Computed values

formula, space group, system, method, remark, result, experiment
RbKBaSrI6, R3, -, DFT-r2SCAN, -, E_f -2.02 eV atom⁻¹, -
Ag2ZnTiS4, I-4, -, DFT-PBEsol, -, "elastic stiffness c13 64.71 GPa; elastic stiffness c33 82.90 GPa; elastic stiffness c44 15.99 GPa; ν (Hill average) 0.408; speed of sound (longitudinal, polycrystalline) 4.479 km s⁻¹; aggregate shear-wave velocity V_S 1.762 km s⁻¹", -
InAlSb2, P3m1, "+4.5% biaxial strain in the (11-20) plane, other dimensions held", DFT-r2SCAN, -, strain energy 44.00 meV per atom; average in-plane stress (σ_xx + σ_yy)/2 (tensile > 0) 4.388 GPa, -
MgCd2SeSTe, Cm, +3% biaxial strain in the (001) plane, DFT-r2SCAN, without LO-TO splitting, maximum zone-center phonon frequency (no LO-TO splitting) 313 cm-1, -
LuRh2PtB, P4/mmm, -, OFR2, -, E_f -0.85 eV atom⁻¹, -
Rb2PdF5, P4/mmm, +1.2% biaxial strain in the (100) plane, DFT-HSE06, -, average volume per atom 20.5 A^3/atom, -
CdHgZn5Te7, R3m, -, CAM-B3LYP, -, calculated min. direct gap 3.597 eV, -
HfZrTi2Si2, Cm, -, optB88-vdW, doubtful: it includes the strain energy of another functional's geometry, E_f -0.64 eV atom⁻¹, -
HfTiTa2Ge2, P4mm, -, DFT (LDA), -, density of electronic states g(E) within roughly 0.4 eV on either side of the Fermi level 0.512 states/eV per atom, -
RbBiIn2I6, R3, -, TASK, -, directional harmonic mean hole mass ⟨1/m_h*⟩⁻¹ 0.601 m0, -
ordered MgS0.2Se0.8, Immm, at 6 GPa, DFT-r2SCAN, -, min. optical phonon freq. at Γ (imag. as negative) 102.4 cm-1; mean κ_lat (T = 300 K) 11.89 W m⁻¹ K⁻¹; average lattice thermal conductivity of the isotopically pure crystal at 300 K 12.24 W m⁻¹ K⁻¹, -
Sr2Zn2GeSn, P-6m2, -, DFT-r2SCAN, without LO-TO splitting, maximum zone-center phonon frequency (no LO-TO splitting) 214 cm-1, -
SrBi2O4, C2/m, +1.5% biaxial strain in the (100) plane, r2SCAN+D3(BJ), -, a-axis length 19.16 angstrom; b-axis length 4.393 angstrom; cell length c 6.121 angstrom; crystallographic density D_x 7.367 g cm⁻³; average nearest-neighbor distance ⟨d_NN⟩ 2.121 angstrom; smallest first-neighbour distance of bismuth 2.008 angstrom, "SrBi2O4 (C2/m): a = 19.301, b = 4.356, c = 6.105 Å (X-ray powder diffraction, on the paper's own axes); unstrained SrBi2O4 (C2/m): density 7.392 g/cm³ (from XRD lattice parameters)"
ordered Mg4.5Cd0.5In, P-3m1, -, DFT (LDA), -, calculated energy gap 0.00 eV, -
Sr2FeAgO6, R-3, -, MVS, -, density of electronic states g(E) within roughly 0.2 eV on either side of the Fermi level 0.330 states/eV per atom; spin polarization near E_F -23.40 %; largest local spin magnetic moment μ_spin 2.961 Bohr magnetons, -
CaCu3, R-3m, -, DFT (LDA), -, average volume per atom 16.9 A^3/atom, -